According to PET-MAD-S 1.6 (machine-learned potential), CsCdTlP₂ (C2/m, #12) has a bulk modulus B0 of 22 GPa. According to SevenNet-l3i5 (machine-learned potential), ScSiNO₂ (Imma, #74) has an atomic volume of 9.0 Å³/atom. At the HSE level, LiAg₂MoO₃F₃ (R3, #146) (same cell size and shape as Na₂LiMoO₃F₃) shows a computed smallest direct gap of 3.728 eV. According to SevenNet-l3i5 (machine-learned potential), Sc₅RhAu₄ (P4/mmm, #123) (remark: without LO-TO splitting) has a highest-frequency Γ mode without LO–TO splitting of 241 cm-1. At the MACE-MPA-0 (machine-learned potential) level, YLuAl₂O₆ (P3̄m1, #164) shows a lowest zone-centre optic mode frequency (negative when imaginary) of 95.71 cm-1. At the SevenNet-l3i5 (machine-learned potential) level, TiCo₆Pt₅ (Cmmm, #65) (remark: without LO-TO splitting) shows a highest-frequency Γ mode without LO–TO splitting of 259 cm-1. According to OFR2, L10 FePt (at 2 GPa) has an atomic volume of 13.4 Å³/atom. Measurements on FePt (P4/mmm) at ambient pressure find a volume of 13.80 Å³/atom (diffraction). At the r²SCAN level, Ba₃CaCo₂O₈ (P3̄m1, #164) (remark: not the ground state) shows a heat of formation of -2.33 eV per atom. At the GGA-PBEsol level, La₂AlSi (Amm2, #38) (biaxially strained by -4.5% in the (010) plane, cell otherwise fixed) shows an electronic density of states near the Fermi level (within about 0.2 eV) of 0.675 states/eV per atom, a strain energy of 49.58 meV per atom and a mean in-plane stress σ∥ (positive = tensile) of -7.358 GPa. At the r²SCAN level, LaPtAlO6 (P312) (-3% biaxial strain in the (10-10) plane, other dimensions held) shows an avg. NN distance rNN of 1.929 Å, a shortest La–neighbor distance in the first coordination shell of 2.356 Å and a longest La bond length in the first coordination shell of 2.386 Å. At the GGA-PBEsol level, Ti₆MnCo (I4/mmm, #139) (at 6 GPa) shows an atomic volume of 14.0 Å³/atom. According to DFT-LDA, HfIn₂F₈ (C2/m, #12) has an atomic volume of 16.1 Å³/atom.